ZnSnN2 (space group P-6m2), neutral H interstitial, 32-atom cell; DFT-PBEsol; average DOS within approximately ±0.4 eV of the Fermi level 0.050 states/eV per atom
Ga2Al2P3As (space group Cm), (010) surface, 9.8 Å film; r2SCAN+rVV10 (remark: doubtful: it includes the strain energy of another functional's geometry); E_surf 1.06 J/m²
triclinic ReMnS4 (space group P-1), two-dimensional (2D) nanosheet, 1-layer; PET-OMat-S+D3(BJ) (machine-learned potential); formation energy from the elements -0.56 eV per atom
HfNiSi2 (space group Pmn21), (100) surface, 7.7 Å film; DFT-PBE; average DOS within approximately ±0.2 eV of the Fermi level 0.380 states/eV per atom
Hf2Ti4C3N3 (space group C2), neutral C vacancy (site 2 of 3), 36-atom cell; DFT-PBE; average DOS within approximately ±0.4 eV of the Fermi level 0.309 states/eV per atom
rhombohedral AlGaO3 (space group R-3), (11-20) facet, 7.4 Å thick layer; DFT-PBE; calculated bandgap 2.20 eV [measured: AlGaO3 (alloy, R-3c): band gap = 6.45 eV (film, XPS energy-loss onset)]
rhombohedral ZnGeBr6 (space group R3); GLLB-SC (remark: doubtful); m_e* 0.77 mₑ
C15 CaPt2 (space group Fd-3m), neutral Pt vacancy, 24-atom cell, Ca-rich; PET-MAD-S 1.6 (machine-learned potential); formation energy E_f 0.92 eV
monoclinic Co3Ti2HfGe2Si (space group Pm); MACE-MPA-0 (machine-learned potential); atomic volume 14.0 A^3/atom
cubic hafnium orthosilicate (space group F-43m), (110) facet, 11.7 Å thick layer; DFT-PBE; ionisation energy 5.49 eV
rhombohedral GeSnSSe (space group R3m); DFT-r2SCAN; lattice constant a 3.976 Å; c 21.74 Å; volumetric mass density 5.061 g/cm3; mean nearest-neighbour distance 2.670 Å; minimum interatomic distance 2.650 Å
W2Mo2Se7Te (space group Pm), sheet, 2 layers; PBE+D3(BJ); mean nearest-neighbour distance 2.544 Å; thickness d from the bottommost to the topmost atom 10.07 Å; average layer-to-layer distance 6.472 Å
defect chalcopyrite CdAl2Te4 (space group I-4), Pb substituting for Al (site 2 of 2), 1 in 10; DFT-PBE (remark: doubtful); net spin magnetization integrated over the cell 0.497 μ_B; maximum site-projected spin moment 0.049 μ_B
cubic InAl3Sb4 (space group P-43m); DFT-r2SCAN; atomic volume 30.8 A^3/atom
rhombohedral Al2BaB2O7 (space group R32), neutral vacancy on the O sublattice (2-fold site), cell size N_atoms = 48; DFT-PBEsol; mean outward displacement of first-shell atoms from the defect site -0.325 Å; greatest distance moved by any host atom 0.325 Å
6H-carborundum (space group P63mc), neutral O at an interstitial site, 48-atom simulation cell, Si-rich chemical potentials; DFT-PBEsol; formation energy E_f 0.88 eV
hexagonal cadmium(II) telluride, (11-20) facet, 7.0 Å thick layer; PET-OMat-S (machine-learned potential); E_surf 0.18 J/m²
monoclinic TiZrAs2Br2 (space group P2/m), two-dimensional (2D) nanosheet, 1-layer; optB86b-vdW; calculated bandgap 0.00 eV
rock-salt lutetium mononitride; DFT-PBE; B_0 180 GPa
tetragonal PbMgO2 (space group P4/nmm), neutral Pb-on-Mg antisite defect, 32-atom cell, μ_i = μ_i(pure element); PET-OMat-S (machine-learned potential); formation energy E_f 3.73 eV
theta-tantalum mononitride (space group P-6m2), (11-20) facet, 5.9 Å thick layer; DFT-PBEsol; E_surf 3.39 J/m²
orthorhombic AgKO2 (space group Cmcm), Sr on the K site, 12.5% Sr-doped; DFT-PBEsol (remark: doubtful: the moment doesn't fit the electron count, so bands are partly filled on this k-mesh); net spin magnetization integrated over the cell 0.508 μ_B; maximum site-projected spin moment 0.098 μ_B
Re2C (space group P63/mmc), (10-10) surface, 5.0 Å film; DFT-PBEsol; calculated bandgap 0.00 eV
rhombohedral CrAgSSe (space group R3m), As on the Se site, 1 in every 7 substituted; DFT-PBE; substitution energy E_sub 1.01 eV